monoclinic Al4NPAs2 (space group Cm), -1.5% biaxial strain in the (001) plane
functional: GFN1-xTB (tight binding)
volume: 18.7 Å³/atom

IrRhAl2 (space group P4/mmm), +2% biaxial strain in the (001) plane
functional: r2SCAN
volume: 13.6 Å³/atom

orthorhombic TiMoSi4 (space group F222), +1% uniaxial strain along [100]
functional: PBEsol
volume: 13.6 Å³/atom

monoclinic Nb6C5 (space group C2/m), -2.4% biaxial strain in the (001) plane
functional: PBEsol
volume: 11.5 Å³/atom
measured: unstrained Nb6C5 (C2/m): volume 12.00 Å³/atom (diffraction)

cubic MgHgF3 (space group Pm-3m)
functional: MACE-MPA-0 (machine-learned potential)
volume: 13.2 Å³/atom

orthorhombic ZrTiSi2 (space group Pmc21)
functional: PET-OMat-S (machine-learned potential)
volume: 16.5 Å³/atom

orthorhombic FeS2
functional: PBE
volume: 13.7 Å³/atom
measured: volume 13.61 Å³/atom (diffraction)

VPtSe4 (space group C2/m), -2.4% biaxial strain in the (100) plane
functional: PBE+D3(BJ)
volume: 19.6 Å³/atom

tetragonal Sr2TaSnO6 (space group P4/mmm), at 4.5 GPa
functional: PBE
volume: 13.8 Å³/atom

cubic Ti2C (space group Fd-3m), -0.8% biaxial strain in the (110) plane
functional: GFN1-xTB (tight binding)
volume: 12.6 Å³/atom

rhombohedral Ni3Fe (space group R-3m), +1% uniaxial strain along [11-20]
functional: MACE-MPA-0 (machine-learned potential)
volume: 11.2 Å³/atom
measured: unstrained Ni3Fe (Pm-3m): volume 11.14 Å³/atom (diffraction)

Cd2SSe (space group P3m1)
functional: PET-OMat-S (machine-learned potential)
volume: 28.0 Å³/atom